First-principles data

At the DFT (PBEsol) level, V3Fe in Fm-3m shows a mean atomic volume of 11.9 Å³/atom.
At the PET-MAD-S 1.6+D3(BJ) (machine-learned potential) level, GaIn3TeSe3 in No. 8 (+1% [001] uniaxial strain) shows a mean atomic volume of 29.8 Å³/atom.
At the Vashishta (force field) level, β-cristobalite SiO2 in I-42d (+1.5% biaxial strain in the (001) plane) shows a mean atomic volume of 14.8 Å³/atom. Experiment gives unstrained SiO2 (P3221) a volume of 12.56 Å³/atom (298 K, diffraction).
According to DFT (PBE), LuAlTa2O8 (lutetium aluminum tantalum oxide) in No. 3 has a mean atomic volume of 11.5 Å³/atom.
At the MACE-MPA-0 (machine-learned potential) level, MgP2O6 in No. 136 shows a mean atomic volume of 8.2 Å³/atom.
At the revPBE level, CsO (cesium oxide) in No. 71 shows a mean atomic volume of 30.0 Å³/atom. In the lab, it shows a volume of 26.11 Å³/atom (diffraction).
At the DFT (PBEsol) level, Zr3Si3P8 in No. 174 (at 10 GPa) shows a mean atomic volume of 16.8 Å³/atom.
According to SevenNet-l3i5 (machine-learned potential), BaPd2As2 (barium palladium arsenide) in No. 139 (initial symmetry C2/m) has a mean atomic volume of 21.7 Å³/atom.
At the MACE-MPA-0 (machine-learned potential) level, BaMo6S8 (barium molybdenum sulfide) in No. 148 shows a mean atomic volume of 20.0 Å³/atom. Measurements on BaMo6S8 (R-3) find a volume of 19.54 Å³/atom (177 K, diffraction).
At the CHGNet 0.3.0+D3(BJ) (machine-learned potential) level, HfGeTi2O8 in P2 (+1.2% biaxial strain in the (001) plane) shows a mean atomic volume of 12.0 Å³/atom.
According to r2SCAN meta-GGA, CaMnO3 (calcium manganese oxide) in No. 62 (magnetic moments reversed on every other (001) plane) has a mean atomic volume of 10.3 Å³/atom.
At the DFT (PBEsol) level, MgZnO2 (magnesium zinc oxide) in No. 123 (+3% [110] uniaxial strain) shows a mean atomic volume of 9.7 Å³/atom.